First-principles data

Within PBE+D3(BJ), a two-dimensional (2D) nanosheet of monoclinic MoReS₃Se (Pm, #6) (1 layer thick) is found to have a cleavage energy of 0.6 J/m².
Within DFT-PBEsol, the (11-20) surface of CdZnS2 (R3m) (7.9 Å film) is found to have a mean NN distance of 2.327 Å, an extent of the slab's atomic coordinates along the surface normal of 6.576 Å and a minimum atomic pair distance r_min of 2.254 Å.
rhombohedral Ge₃S₆Se₂Sn (R-3m, #166) was studied in DFT-PBE, where its E_mix (ref. Sn₂S₃Se and Ge₂S₃Se, both R-3m) equals 5.952 meV/atom.
Within HSE06@PBE, the (010) surface of SnGeSi4 (Imm2) (18.0 Å film, hydrogen-capped) is found to have an ionization potential (IP) of 4.4 eV.
Neutral V_Sc in monoclinic scandium tantalate (C2/c, #15) (24-atom cell, chemical potentials of the pure elements) was studied in SevenNet-0+D3(BJ) (machine-learned potential), where its E_form equals 14.0 eV.
Within SevenNet-l3i5 (machine-learned potential), Hf3TiN4 (Pm-3m) is found to have an average volume per atom of 11 Å³/atom.
Within HSE06@PBE, the (100) surface of alpha-PbO2-type GeO2 (Pbcn) (8.8 Å film) is found to have a calculated Eg (direct) of 3.414 eV. When bulk GeO2 (rutile, P42/mnm) is measured, the optical gap is 5.35 eV (direct-allowed transition).
Within DFT (r2SCAN), tetragonal GeO₈SnZr₂ (I-42m, #121) is found to have a reciprocal of the direction-averaged inverse hole effective mass of 2.072 mₑ, a G_VRH of 74.96 GPa, a polycrystalline Young's modulus (Hill) of 201.6 GPa, an elastic stiffness c11 of 397.8 GPa, an elastic stiffness c12 of 168.0 GPa and an elastic stiffness c13 of 127.9 GPa.
Within DFT-PBEsol, orthorhombic GeO₂SiSr₆ (Imm2, #44) is found to have a G_VRH of 17.84 GPa and a polycrystalline Young's modulus (Hill) of 47.88 GPa.
Within WC, Li2AuGa (F-43m) is found to have a N(E) within ~0.2 eV of EF of 0.296 states/eV per atom and an average vF of 10.33 10⁵ m/s.
Within DFT-PBEsol, O_N (next to 4 Ga) in trigonal AlAsGa₂N₂ (P3m1, #156) (1 out of 8) is found to have an a-axis length of 3.439 Å, a length of lattice vector c of 8.636 Å, an average of the 4 shortest interatomic distances from the doping site of 2.109 Å and a volume change per atom of 1.510 %.
The (100) surface of MgCoO2 (Pmn21) (4.9 Å film) was studied in DFT (r2SCAN) (remark: not the ground state), where its magnetic moment per atom equals 0.8 μ_B/atom.
Neutral Se_S in trigonal CdMgSSe (P3m1, #156) (36-atom cell, chemical potentials of the pure elements) was studied in DFT (r2SCAN), where its E_form equals 0.3 eV.
Within PET-OMat-S (machine-learned potential), tetragonal SSe₇ (I4/mmm, #139) (remark: doubtful: the cell and its end members may not have kept one structure) is found to have a ΔE_mix vs. Cmmm S and Cmmm Se of 8.554 meV/atom.
Within PET-MAD-S 1.6 (machine-learned potential), a neutral La vacancy in rock-salt LaSe (Fm-3m) (32-atom cell, La-rich) is found to have an E_form of 1.9 eV.
monoclinic Al₂InN₆Sc₃ (Cm, #8) was studied in PET-MAD-S 1.6+D3(BJ) (machine-learned potential), where its vt (polycrystal) equals 4.918 km/s and its elastic Debye temperature θD equals 740.9 K.
Within SCAN, the (10-10) surface of In (P63/mmc) (14.5 Å film) (remark: doubtful: it includes the strain energy of another functional's geometry) is found to have an E_surf of 0.3 J/m². In the lab, In (I4/mmm) shows a mean surface energy of 0.63 J/m² (generally measured just below melting point).
a (100)-oriented monoclinic HfN₆Ti₃Zr₂ surface (C2/m, #12) (d_slab = 9.3 Å) was studied in DFT (r2SCAN), where its E_vac − EF equals 2.6 eV.
a (100)-oriented monoclinic GeSi₃Ti₂ surface (C2, #5) (d_slab = 6.3 Å) was studied in DFT-PBEsol, where its E_vac − EF equals 4.3 eV.
Within DFT-PBEsol, a (11-20)-oriented trigonal HgMg₃S₂Te₂ surface (P3m1, #156) (d_slab = 8.6 Å) is found to have a CBM depth below vacuum of 3.7 eV.
The (110) surface of LaOF (F-43m) (6.1 Å film) was studied in DFT-PBE, where its calculated Eg (direct) equals 3.447 eV.
Within RPBE+D3, neutral V_Au in trigonal AuLi₂P (P-3m1, #164) (biaxially strained by +1.2% in the (0001) plane (ordered-cell indices), supercell of 72 atoms, chemical potentials of the pure elements) (remark: doubtful: it includes the strain energy of another functional's geometry) is found to have an E_form of 0.6 eV.
Within HSE06@PBE, rhombohedral SSeZn₂ (R3m, #160) is found to have a calculated Eg (direct) of 2.598 eV.
Within MACE-MPA-0 (machine-learned potential), Cl_Se (next to 3 Ga) in trigonal GaIn₃Se₂Te₂ (P3m1, #156) (1 out of 8) (remark: doubtful: it includes the strain energy of another functional's geometry) is found to have a substitutional energy of -0.4 eV.
orthorhombic Ge₂PdPt (Pmn2₁, #31) was studied in SevenNet-l3i5 (machine-learned potential), where its ΔHf equals -0.5 eV atom⁻¹.
Within DFT (r2SCAN), tetragonal NiO₂Rb₂ (I4/mmm, #139) is found to have a magnetic moment per atom of 0.4 μ_B/atom.
a (010)-oriented orthorhombic NbO₄W surface (Cmmm, #65) (d_slab = 7.0 Å) was studied in DFT (r2SCAN), where its E_surf equals 1.2 J/m².
Ti substituting for Y in MgY2S4 (I41/amd) (1 in 8) was studied in PET-OMat-S+D3(BJ) (machine-learned potential), where its substitutional energy equals 2.4 eV.
Within DFT (r2SCAN), MgMn6Sn3Ge3 (P-6m2) is found to have a magnetic moment per atom of 1.2 μ_B/atom.
Zr_Y (site 2 of 2) in monoclinic NbO₈TaY₂ (C2, #5) (1 out of 4) was studied in DFT (r2SCAN), where its total magnetic moment per cell equals 0.999 Bohr magnetons and its largest atomic spin magnetic moment equals 0.719 Bohr magnetons.
α-tin monoselenide was studied in rev-vdW-DF2, where its average volume per atom equals 27 Å³/atom. When SnSe (Fm-3m) is measured, the volume is 27.27 Å³/atom (diffraction).
Neutral V_N (next to 1 Mo and 3 W) in trigonal Mo₂N₄TaW (P3m1, #156) (32-atom cell, chemical potentials of the pure elements) was studied in MACE-MPA-0 (machine-learned potential), where its E_form equals 1.1 eV.